First-principles data

When nickel monophosphide (Cmcm) (same cell size and shape as MoP) is calculated with AM05, the calculated bandgap is 0.00 eV.
When NbTi₅C₃N₃ (P3m1) is calculated with HSE06, the calculated bandgap is 0.00 eV.
When Sn₃AsO₄F₃ (R3) (same cell size and shape as Sn₃PO₄F₃) is calculated with HSE06, the calculated bandgap is 4.47 eV.
When rhombohedral potassium niobate is calculated with WC, the calculated bandgap is 2.31 eV.
When CuAu₂SbSe₄ (I4̄2m) (P = 1.5 GPa) is calculated with HSE06, the calculated bandgap is 0.00 eV.
We ran HSE06 on Pd9Al2Sn (P-3m1) and found that its calculated bandgap is 0.00 eV.
We ran HSE06 on gupeiite (triiron silicide) (-1.6% uniaxial strain parallel to [001]) and found that its calculated bandgap is 0.00 eV. Measurements on unstrained Fe3Si (Fm-3m) find a band gap of 0 eV (metallic, no gap).
We ran PBEsol on 1T-palladium diselenide (strained +1.5% in shear between [0001] and [11̄00]) and found that its calculated bandgap is 0.00 eV. Measurements on unstrained PdSe2 (Pbca) find a band gap of 0.4 eV (powder, resistivity).